Formula & Symmetry & System & Method & Remark & Result & experiment \\
\hline
MgCdZn2TeSe3 & Cm & - & r2SCAN & - & directionally averaged hole effective mass (harmonic mean) 0.338 m₀; ω_max(Γ) of the simulation cell 294.6 cm^-1; excess enthalpy over a mechanical mixture of I-42m MgCdZn2Te4 and I-42m MgCdZn2Se4 11.74 meV atom⁻¹ & - \\
NaBaTeF & P4/nmm & - & N12 & - & frequency of the lowest Γ-point optical mode (negative values denote imaginary frequencies) 55.87 cm^-1; one-third of the trace of the high-frequency dielectric tensor 4.630; directionally averaged long-wavelength refractive index 2.152; birefringence Δn (n_e − n_o) -0.136 & - \\
CsBaF3 & R3c & fixed FrBaF3 cell & r2SCAN & - & frequency of the lowest Γ-point optical mode (negative values denote imaginary frequencies) 47.07 cm^-1 & - \\
ZrRuFeGe & F-43m & - & PBEsol & - & incompressibility 216 GPa & - \\
CaS2O6 & R3 & - & PBEsol+D3(BJ) & - & heat of formation -1.90 eV per atom & - \\
W2Ni & I4/mcm & - & LDA & doubtful: it includes the strain energy of another functional's geometry & heat of formation 0.05 eV per atom & - \\
wurtzite BP & - & uniaxially strained by -1.2% along [0001] & SOGGA11 & - & frequency of the lowest Γ-point optical mode (negative values denote imaginary frequencies) 196.9 cm^-1; one-third of the trace of the high-frequency dielectric tensor 9.498; directionally averaged long-wavelength refractive index 3.082; birefringence Δn (n_e − n_o) 0.056 & unstrained BP (F-43m): refractive index = 2.98 (single crystal, Brewster angle at 778 nm); unstrained BP (zinc-blende, F-43m): electronic permittivity = 8.2 \\
CaMo2O4 & I4_1/amd & uniaxially strained by +2.4% along [100] & r2SCAN & without LO-TO splitting & top zone-centre optical mode 589 cm^-1 & - \\